Computed values

We ran DFT (PBEsol) on Al1 O4 V1 (space group P4̄2₁m, No. 113) (under 12 GPa pressure) and found that its volume is 9 A^3/atom.

We ran PET-MAD-S 1.6 (machine-learned potential) on α-Si₃N₄ (space group P31c, No. 159) (under 1.5 GPa pressure) and found that its volume is 10 A^3/atom. In the lab, Si3N4 (P31c) at ambient pressure shows a volume of 10.49 Å³/atom (diffraction).

When Ga4 S1 Se1 Te2 (space group Cm, No. 8) is calculated with PBE+D3(BJ), the mean bond length between the Ga site and its 4 nearest neighbours is 2.522 Å.

When Fe2P-type BaI₂ is calculated with HSE06@PBE, the theoretical min. direct gap is 3.817 eV.

When Mn1 Pb2 Sr1 (space group I4/mmm, No. 139) is calculated with PET-OMat-S (machine-learned potential) (remark: not the ground state), the modulus of rigidity (Hill average) is 12.92 GPa, the Young's modulus (Voigt–Reuss–Hill average) is 33.47 GPa, the elastic stiffness c11 is 53.87 GPa, the elastic stiffness c12 is 21.90 GPa, the elastic stiffness c13 is 18.85 GPa and the elastic stiffness c33 is 30.27 GPa.

We ran DFT (PBE) on Al2 Fe1 Ni2 Zn1 (space group Pm, No. 6) (under uniaxial strain of +2% in the [001] direction) and found that its volume is 12 A^3/atom.

When Ga1 Sb1 (lattice parameters set to InSb values) is calculated with MACE-MPA-0+D3(BJ) (machine-learned potential) (remark: without LO-TO splitting), the highest-frequency Γ mode without LO–TO splitting is 163 cm^-1. Experimentally, unstrained Ga1 Sb1 (zinc blende, F-43m) has a highest zone-centre phonon of 225.6 cm⁻¹ (Raman scattering).

We ran r2SCAN meta-GGA on C1 V1 W1 (space group Pna2₁, No. 33) and found that its crystal density is 11.70 g/cm³, its average nearest-neighbour interatomic distance is 2.031 Å, its cell parameter a is 5.120 Å, its cell length b is 5.937 Å, its lattice parameter c is 4.607 Å and its mean bond length between the V site and its 3 nearest neighbours is 2.055 Å.

When Co1 Rh1 (space group P3m1, No. 156) (biaxially strained by -2.4% in the (0001) plane) is calculated with DFT (PBEsol), the volume is 12 A^3/atom.

When La1 O3 Y1 (space group P3m1, No. 156) is calculated with r2SCAN meta-GGA, the volume is 15 A^3/atom.

When ordered NiS₀.₅Se₀.₅ (space group P4mm, No. 99) is calculated with rev-vdW-DF2, the crystal density is 5.572 g/cm³, the average nearest-neighbour interatomic distance is 2.241 Å, the cell parameter a is 3.743 Å, the lattice parameter c is 4.859 Å and the mean bond length between the Ni site and its 8 nearest neighbours is 2.461 Å.

When ordered Cd₀.₅Hg₀.₅Se (space group P4̄m2, No. 115) is calculated with DFT (PBE) (remark: doubtful), the modulus of rigidity (Hill average) is 13.92 GPa, the Young's modulus (Voigt–Reuss–Hill average) is 37.77 GPa, the elastic stiffness c11 is 67.26 GPa, the elastic stiffness c12 is 26.19 GPa, the elastic stiffness c13 is 38.70 GPa and the elastic stiffness c33 is 54.08 GPa.

When Au2 Se4 Sr1 (space group I4₁/a, No. 88) is calculated with revTPSS (remark: doubtful: it includes the strain energy of another functional's geometry), the E_form is -0.6 eV per atom.

We ran DFT (PBE) on Cd2 Mn2 Se1 Te3 (space group P3m1, No. 156) (under uniaxial strain of +1.5% in the [11̄00] direction) and found that its mean ε_trans is -0.537 %.

We ran HSE03 on Mg1 O8 Sn1 V2 (space group Amm2, No. 38) and found that its theoretical min. direct gap is 1.927 eV.

When hemimorphite (H₂Zn₂SiO₅) is calculated with MACE-MPA-0 (machine-learned potential), the E_form is -1.9 eV per atom. As measured, it has a formation enthalpy of -3865 kJ/mol for Zn4Si2H4O10, or -2.003 eV/atom (298.15 K, melt solution calorimetry).

We ran DFT (PBE) on Ga1 N3 Sc1 Y1 (space group P3m1, No. 156) (biaxially strained by -1.5% in the (0001) plane) and found that its lattice strain Δd/d0 of the (0001) planes is 0.730 %.

We ran DFT (PBE) on ordered PtIn₁.₅Ga₀.₅ (space group P4̄m2, No. 115) (under uniaxial strain of -2% in the [100] direction) and found that its density of states N(E) averaged over approximately EF ± 0.2 eV is 0.410 states/eV per atom, its strain energy is 1.894 meV atom⁻¹ and its σ_uniaxial (tensile > 0) is -1.371 GPa.

We ran DFT (PBEsol) on V4 Zn5 (space group I4/mmm, No. 139) (biaxially strained by +1.6% in the (001) plane) and found that its lattice strain Δd/d0 of the (001) planes is -1.978 %.

When B1 SiC is calculated with DFT (PBE), the E_form is 0.5 eV per atom. In the lab, SiC (β, cubic, F-43m) shows a formation enthalpy of -65.3 kJ/mol (298 K).

When Ge2 Mg1 O6 Zn1 (space group R3, No. 146) (under uniaxial strain of -0.8% in the [0001] direction) is calculated with DFT (PBEsol), the cell parameter a is 4.984 Å, the lattice parameter c is 13.72 Å, the crystal density is 5.584 g/cm³, the average nearest-neighbour interatomic distance is 1.908 Å, the minimum first-shell coordination distance d_min of Zn is 1.988 Å and the longest Zn–neighbour distance in the first coordination sphere is 1.988 Å.

When Al1 Ga5 P5 Sb1 (space group P3m1, No. 156) is calculated with r2SCAN meta-GGA, the min. optical phonon freq. at Γ (imag. as negative) is 38.80 cm^-1.

When Ag1 C6 (space group P6/mmm, No. 191) is calculated with r²SCAN+rVV10, the volume is 13 A^3/atom.

We ran r2SCAN meta-GGA on Ag1 Al1 (space group Pmmn, No. 59) and found that its min. optical phonon freq. at Γ (imag. as negative) is 98.92 cm^-1.

We ran SevenNet-0 (machine-learned potential) on Ge1 Mn6 Pb1 (space group P6̄m2, No. 187) (remark: without LO-TO splitting) and found that its highest-frequency Γ mode without LO–TO splitting is 260 cm^-1.

When Br1 Li1 (space group P6₃/mmc, No. 194) (biaxially strained by -1% in the (101̄0) plane) is calculated with GW (G0W0 from PBE), the theoretical energy gap is 7.0 eV. When unstrained Br1 Li1 (Fm-3m) is measured, the band gap is 7.6 eV.

When ordered In₀.₅Al₀.₅Bi (space group R3̄m, No. 166) (under uniaxial strain of -1.5% in the [0001] direction) is calculated with DFT (PBE), the volume is 29 A^3/atom.

When Fe1 Sb1 Te4 (space group P2/m, No. 10) (shear strain of +1.8% between the [010] and [001] directions) is calculated with rev-vdW-DF2, the average nearest-neighbour interatomic distance is 2.649 Å, the minimum first-shell coordination distance d_min of Te is 2.570 Å and the longest Te–neighbour distance in the first coordination sphere is 2.601 Å.

We ran HSE06 hybrid DFT on GdLuO3 (space group P3m1) (on the lattice of LaLuO3) and found that its net magnetization is 1.4 Bohr magnetons per atom.

We ran DFT (PBEsol) on Sc5AlIn2N8 (space group P2) (-2.25% biaxial strain in the (001) plane) and found that its harmonic mean of the directional hole effective masses is 0.525 mₑ and its mean biaxial stress (tension positive) is -11.56 GPa.

When In1 Mn3 Zn2 (space group P4/mmm, No. 123) (lattice parameters set to Mn₃Zn₂Al values) is calculated with DFT (PBE), the density of states N(E) averaged over approximately EF ± 0.2 eV is 0.659 states/eV per atom, the degree of spin polarisation around EF is -42.53 % and the max. atomic spin moment ms is 2.816 Bohr magnetons.

When Si11 Sn1 (space group Cm, No. 8) (under uniaxial strain of -1.5% in the [001] direction) is calculated with PET-OMAD-S (machine-learned potential), the strain energy is 1.877 meV atom⁻¹ and the σ_uniaxial (tensile > 0) is -1.896 GPa.